Calculated properties

Ni₂CoCl₅Br (Cm, monoclinic)
functional: vdW-DF2
largest spin moment on one atom: 2.533 μB

HgCdSSe (112̄0) (P3m1, trigonal), 4.3 Å film
functional: GGA-PBE
surface energy: 0.15 J/m2

diantimony triselenide (Pnma, orthorhombic)
functional: PBE+D3(BJ)
lattice constant a: 11.69 Å
lattice constant b: 3.992 Å
lattice constant c: 11.33 Å
density: 6.036 g/cm³
mean distance to the nearest neighbour: 2.688 Å
mean spacing of the layers: 5.846 Å
measured: a = 11.68 Å (300 K, on the paper's own axes), density 5.81 g/cm³ (orthorhombic, 298 K)

In2Al5Ga3Sb10 (Pm)
functional: LDA
volume: 29.2 Å³/atom

wurtzite SiGe
functional: r²SCAN
volume: 21.3 Å³/atom

FeSi-type BeAu
functional: r²SCAN
density of states within about 0.4 eV of the Fermi level: 0.209 states/eV per atom

Cd2TiSnO6 (R3), neutral Ti vacancy, 40-atom cell
functional: r²SCAN
mean outward shift of the defect site's first shell of neighbours: 0.249 Å
largest shift of a host atom: 0.296 Å

CuSnO₂ (P4mm, tetragonal), nanosheet, 1 layer
functional: PBE+D3(BJ)
remark: doubtful
cleavage energy: 0.36 J/m2

Mg₂HgSeTe₂ (100) (Imm2, orthorhombic), 9.0 Å film
functional: GLLB-SC
calculated band gap: 2.69 eV

cesium dichloroiodate (R3̄m, rhombohedral)
functional: PBE0
calculated widest gap near the Fermi level: 4.150 eV
calculated gap between filled and empty levels: 4.150 eV

TaZrSe4 (C2/c)
functional: r²SCAN
remark: doubtful: it includes the strain energy of another functional's geometry
formation energy: -1.19 eV/atom

MgGe₃O₄ (P2₁/m, monoclinic)
functional: GGA-PBEsol
density: 4.873 g/cm³
mean distance to the nearest neighbour: 1.953 Å
lattice constant a: 4.191 Å
lattice constant b: 3.989 Å
lattice constant c: 12.62 Å
β of the conventional cell: 98.46 °

SbVSe₄ (P2/m, monoclinic), nanosheet, 1 layer
functional: GGA-PBE
net magnetic moment: 0.17 μB/atom

TiBr3, sheet
functional: r²SCAN
largest spin moment on one atom: 0.905 μB

Pt₂Pb₂S₃Se₅, nanosheet
functional: GGA-PBE
remark: doubtful
electron affinity: 5.14 eV

HfZrO4 (Pc), (010) surface, 10.5 Å film
functional: LDA
remark: doubtful: the cells may differ in a second way, such as a distortion that only some of them made, so their differences needn't come from the stated change
ionization energy: 7.53 eV

MgSnO₂ (P2₁/m, monoclinic), neutral Sn vacancy, 32-atom cell, from the pure elements
functional: GGA-PBEsol
formation energy: 3.61 eV

Al₃Ga₂InAs₆ (010) (Cm, monoclinic), 6.1 Å film
functional: WC
electron affinity: 4.91 eV

Sn₄VS₅Se₅ (Cm, monoclinic), S-site Cl (site 5 of 5), 20% Cl
functional: PBE+D3(BJ)
remark: doubtful: the moment doesn't fit the electron count, so bands are partly filled on this k-mesh
calculated gap between filled and empty levels: 0.000 eV

Li₂ClF (110) (P4/mmm, tetragonal), 16.5 Å film
functional: HSE06+D3(BJ)
ionization energy: 8.58 eV

sodium cuprate(III) (C2/m, monoclinic), (010) face, 6.9 Å film
functional: r²SCAN
calculated smallest direct gap: 0.575 eV

BiSbSeTe₂ (R3m, rhombohedral)
functional: PBE+D3(BJ)
lowest optical phonon at the zone centre (negative if imaginary): 44.68 cm⁻¹

Cd₂Mg₂I₅Cl₃, nanosheet
functional: HSE06@PBE
ionization energy: 6.65 eV

Nb₂CN (P3m1, trigonal)
functional: GGA-PBE
density of states within about 0.2 eV of the Fermi level: 0.693 states/eV per atom
mean Fermi velocity: 3.761 10⁵ m/s

Al3InSb3As (R3m)
functional: GGA-PBE
hole mass (harmonic mean over directions): 0.133 m_e
shear modulus (Hill average): 27.81 GPa
Young's modulus (Hill average): 70.23 GPa
highest zone-centre vibration of the computed cell: 321.9 cm⁻¹
energy of mixing from Al3InSb4 and Al3InAs4 in the P-43m structure: 21.25 meV/atom

Rh3Te4 (C2/m), (001) surface, 5.9 Å film
functional: AM05
calculated band gap: 0.00 eV
measured: bulk Rh3Te4 (Cr3S4 type, C2/m): band gap 0 eV (metallic, no gap)

Al₃AgTaTi (010) (Amm2, orthorhombic), 4.0 Å film
functional: GGA-PBE
density of states within about 0.2 eV of the Fermi level: 1.100 states/eV per atom

niobium tetratelluride (110) (P4/mcc, tetragonal), 18.7 Å film
functional: GGA-PBEsol
work function: 4.02 eV

Co₂Fe, (0001) slab, about 12 Å thick ({111} on the underlying cubic axes), with Pt for the outermost Co
functional: LDA
remark: doubtful
net magnetic moment: 1.44 μB/atom

CuAgCo (010) (P2₁/m, monoclinic), 6.7 Å film
functional: GGA-PBE
calculated band gap: 0.00 eV

Zn₂Mg₅O₇ (R3̄m, rhombohedral), Mg-site Al (site 3 of 3), 20% Al
functional: GGA-PBEsol
mean distance from the doped site to its 6 nearest neighbours: 2.003 Å
change in volume per atom: 10.41 %

NiAs-type magnesium telluride (101̄0) (P6₃/mmc, hexagonal), 7.2 Å film
functional: HSE
calculated smallest direct gap: 2.599 eV
measured: bulk MgTe (F-43m): band gap 3.5 eV (quoted in the Experimental column of Table 1)